First-principles data

compound; symmetry; case; theory; remark; result; observed
Cs₂NiSnF₆; Fm3̄m; -; r2SCAN+U; -; cell volume per atom 18 Å³/atom; -
LuCuSn; F-43m; no spin; DFT (PBE); -; "crystallographic density D_x 9.07 g cm⁻³; cohesive energy 4.16 eV atom⁻¹; total DOS at the Fermi energy 0.16 per eV per atom"; -
NaBC; R3m; -; r2SCAN+rVV10; -; "crystallographic density D_x 2.55 g cm⁻³; energy relative to the most stable decomposition products 118 meV per atom; cohesive energy 5.07 eV atom⁻¹"; -
LaEuSi4; I-4m2; -; r2SCAN meta-GGA; -; cell volume per atom 21 Å³/atom; -
Zr₄Ni₃Rh; Amm2; -; r2SCAN meta-GGA; -; calculated band gap 0.0 eV; -
RbTlNi₄S₄; P4/mmm; -; r2SCAN+rVV10; -; cell volume per atom 18 Å³/atom; -
MgBe₂Al₂N₄; P3̄m1; -; DFT (PBEsol); -; crystallographic density D_x 3.17 g cm⁻³; -
Li4MgNi3O8; R-3m; -; r2SCANh; -; formation energy -1.8 eV atom⁻¹; -
YMn3Co2; Cmmm; -; r2SCAN meta-GGA; -; "maximum local magnetic moment 3.71 μ_B; magnetisation μ_0M 0.58 T; abs(P(E_F)) 38 %; magnetic energy difference ΔE = E_other − E_FM (lowest-energy other order) -25.6 meV per magnetic atom"; -
NaIn₃S₄; I422; -; r2SCAN+rVV10; -; "crystallographic density D_x 4.39 g cm⁻³; energy relative to the most stable decomposition products 128 meV per atom; cohesive energy 3.46 eV atom⁻¹"; -
ScCoC2; P4/nmm; -; r2SCAN meta-GGA; -; formation energy -0.3 eV atom⁻¹; -
TiRhSi; P6̄2m; -; r2SCAN meta-GGA; -; formation energy -1.0 eV atom⁻¹; -
L21 LaAu₂In; -; -; r2SCAN meta-GGA; -; incompressibility 83 GPa; -
KRhO2; R-3m; -; DFT (PBE); -; "crystallographic density D_x 5.57 g cm⁻³; cohesive energy 4.26 eV atom⁻¹"; -
Y₂Ti₂O₅S₂; I4/mmm; -; r2SCAN meta-GGA; -; total magnetic moment per atom 0.0 Bohr magnetons per atom; -
Hg5O2I2; P-1; -; r2SCAN+D4; -; total magnetic moment per atom 0.0 Bohr magnetons per atom; -
Be2ScAlO5; Cc; -; DFT (PBE); -; cell volume per atom 9 Å³/atom; -
ordered UGe₁.₅Si₁.₅; Pmmm; -; r2SCAN meta-GGA; -; total magnetic moment per atom 0.0 Bohr magnetons per atom; -
Sr₂CrSbO₆; C2/m; -; r2SCAN+U; -; cell volume per atom 12 Å³/atom; -
Eu₂ZnH₄Br₂; C2; -; r2SCAN meta-GGA; the magnetic order is undecided; "maximum local magnetic moment 6.73 μ_B; magnetisation μ_0M 0.89 T; magnetic energy difference ΔE = E_other − E_FM (lowest-energy other order) 0.0 meV per magnetic atom"; -
BaPdGaGe₂; I4mm; -; r2SCAN meta-GGA; -; "crystallographic density D_x 6.97 g cm⁻³; cohesive energy 3.94 eV atom⁻¹; total DOS at the Fermi energy 0.30 per eV per atom"; -
A15 Mo₃Sn; Pm3̄n; -; r2SCAN meta-GGA; -; total magnetic moment per atom 0.0 Bohr magnetons per atom; -
TlPt₂Se₃; P3̄m1; -; HSE06 hybrid DFT; -; calculated band gap 1.0 eV; -
Nb₂SiTe₄; P2₁/c; spin-restricted; r2SCAN+rVV10; -; formation energy -0.6 eV atom⁻¹; -
cubic BaTiO3; Pm-3m; -; HSE06 hybrid DFT; -; cell volume per atom 13 Å³/atom; volume = 13.14 Å³/atom (298 K, diffraction)
Mg₂CdF₆; P3̄1m; -; r2SCAN meta-GGA; -; cell volume per atom 12 Å³/atom; -
ErNiO₃; P2₁/c; -; r2SCAN+U; -; "crystallographic density D_x 8.78 g cm⁻³; energy relative to the most stable decomposition products -21 meV per atom"; -
SrCdSn; P6₃mc; -; r2SCAN meta-GGA; -; "crystallographic density D_x 6.03 g cm⁻³; cohesive energy 2.67 eV atom⁻¹; total DOS at the Fermi energy 0.051 per eV per atom"; -
Cs2RbPbF6; Fm-3m; -; r2SCAN meta-GGA; -; cell volume per atom 23 Å³/atom; -
cotunnite-type TiO2; Pnma; -; HSE06 hybrid DFT; -; calculated minimum vertical gap between the valence and conduction bands 3.41 eV; TiO2 (anatase, I41/amd): smallest direct gap = 3.5 eV
Ba₃O(CO₄); C2/m; -; r2SCAN meta-GGA; -; calculated minimum vertical gap between the valence and conduction bands 4.08 eV; -
AuClF; P1̄; -; r2SCAN+rVV10; -; total magnetic moment per atom 0.0 Bohr magnetons per atom; -